Simulation summary

compound  space group  system  experimental value  method  remark  result
rhombohedral Ta2Si4C5  R-3m, #166  -  -  rVV10  -  volume 12 Å³/atom
tetragonal B2NAs  P-4m2, #115  -0.5% [001] uniaxial strain  -  PET-OMat-S (machine-learned potential)  -  volume 10 Å³/atom
monoclinic HfZr3N4  C2/m, #12  -1% [100] uniaxial strain  -  DFT (r2SCAN)  -  density of states within about 0.2 eV of the Fermi level 0.310 states/eV per atom; energy relative to the unstrained cell 1.326 meV/atom; uniaxial stress, positive in tension -3.460 GPa
β-Si3N4  -  (10-10) biaxial strain, ε = +0.5%  Si3N4 (amorphous): electron mass 0.5 m_e (film, approximate value)  PBE+D3(BJ)  -  electron effective mass 0.50 m_e
cubic KTlCr2F6  Fm-3m, #225  (001) biaxial strain, ε = +2%  -  DFT-PBEsol  -  density 5.249 g/cm³; mean distance to the nearest neighbour 2.245 Å; shortest distance from K to its first shell of neighbours 2.937 Å; longest distance from K to its first shell of neighbours 2.992 Å; strain normal to the (001) plane -1.622 %
monoclinic Rb2GeSe3  C2/m, #12  (001) biaxial strain, ε = +3%  -  PBE0@PBE  -  calculated smallest direct gap 3.307 eV
hexagonal WCu5  P6322, #182  -  -  rSCAN  doubtful: the average over energy may be far from the value at the Fermi level itself, and can even change the other way  density of states within about 0.4 eV of the Fermi level 0.611 states/eV per atom
Nb3Au  Pm-3n  -  a = 5.198 Å (diffraction)  DFT-PBEsol  -  density 11.41 g/cm³; mean distance to the nearest neighbour 2.663 Å; lattice constant a 5.173 Å; mean distance from the Nb site to its 14 nearest neighbours 3.006 Å
K2PdBr4  P4/mmm  on the lattice of K2PdCl4  -  DFT-PBEsol  without LO-TO splitting  highest zone-center phonon 269 cm-1
orthorhombic In5Al2SbAs6  Imm2, #44  -  -  PET-OMAD-S+D3(BJ) (machine-learned potential)  -  bulk modulus 60 GPa
orthorhombic Ga2AlN3  Immm, #71  -1% [001] uniaxial strain  Ga2AlN3 (alloy, P63mc): band gap 4.09 eV (film, photoluminescence peak)  HSE06@PBE  -  calculated smallest direct gap 2.804 eV
wurtzite HgTe  P63mc  +2.4% biaxial strain in the (11-20) plane  -  DFT-PBE  -  energy relative to the unstrained cell 7.080 meV/atom; mean in-plane stress, positive in tension 1.292 GPa
trigonal Mg4GeSnO8  P3m1, #156  -  -  SevenNet-0 (machine-learned potential)  -  lowest optical phonon at the zone centre (negative if imaginary) 72.75 cm⁻¹
monoclinic Pb4ZnS2Te3  Cm, #8  -  -  DFT-PBE  -  calculated band gap 0.8 eV
rhombohedral Cd5STe4  R3m, #160  +0.8% [11-20] uniaxial strain  -  PET-OMat-S (machine-learned potential)  -  energy relative to the unstrained cell 0.240 meV/atom; uniaxial stress, positive in tension 0.289 GPa
tetragonal Sc2InN3  P4/mmm, #123  uniaxially strained by +4.5% along [001], zero transverse strain  -  DFT-PBEsol  doubtful: the gap is so narrow that the bands may be inverted  electron effective mass 0.23 m_e
trigonal SnGe2SeTe2  P3m1, #156  (0001) biaxial strain, ε = -1.5%  -  PET-OMAD-S (machine-learned potential)  -  energy relative to the unstrained cell 2.631 meV/atom; mean in-plane stress, positive in tension -0.980 GPa
ZnS  P63/mmc  -  ZnS (8-layer polytype, P63mc): volume 19.71 Å³/atom (diffraction)  SevenNet-l3i5 (machine-learned potential)  -  volume 17 Å³/atom
trigonal ScIn3N4  P3m1, #156  (0001) biaxial strain, ε = -0.8%  -  DFT-PBEsol  -  volume 15 Å³/atom
orthorhombic TaNb  Cmmm, #65  -  -  DFT-PBE  without LO-TO splitting  highest zone-center phonon 162 cm-1
orthorhombic Na5LiS6  Amm2, #38  (001) biaxial strain, ε = -1.5%  -  DFT-PBE  -  calculated band gap 0.6 eV
cubic K  Fm-3m, #225  -  -  WC  -  density of states within about 0.2 eV of the Fermi level 0.754 states/eV per atom; mean Fermi velocity 8.128 10⁵ m/s
monoclinic Zr3TiNb2N6  Pm, #6  +1% [100] uniaxial strain  -  DFT-PBE  -  lattice constant a 5.552 Å; lattice constant b 3.157 Å; lattice constant c 7.766 Å; density 7.213 g/cm³; mean distance to the nearest neighbour 2.201 Å; shortest distance from N to its first shell of neighbours 2.152 Å
monoclinic ZnSnSi2O7  C2, #5  -  -  DFT (LDA)  -  hole mass (harmonic mean over directions) 1.918 m_e
CaMg2Bi2  P-3m1  -  -  PET-OMat-S (machine-learned potential)  -  formation energy -0.5 eV/atom
trigonal TiMoN2  P-3m1, #164  (0001) biaxial strain, ε = +1%  -  DFT-PBE  -  volume 10 Å³/atom
trigonal MoCrC2  P-3m1, #164  -  -  MACE-MPA-0 (machine-learned potential)  without LO-TO splitting  highest zone-center phonon 654 cm-1
trigonal ZnIn6SiN8  P3m1, #156  -  -  HSEsol  -  calculated band gap 0.8 eV
cubic Sc3TiN4  Pm-3m, #221  (110) biaxial strain, ε = +0.75%  -  PET-OMAD-S (machine-learned potential)  -  volume 11 Å³/atom
monoclinic Al3B4N7  Cm, #8  at 2 GPa  -  GLLB-SC  -  electron effective mass 0.48 m_e
tetragonal ZrO2  P42/nmc, #137  -  band gap 5.8 eV (tetragonal)  HSE03  -  calculated band gap 5.4 eV
orthorhombic GeSiO4  Pmn21, #31  -  -  PBE+D3(BJ)  -  calculated band gap 2.9 eV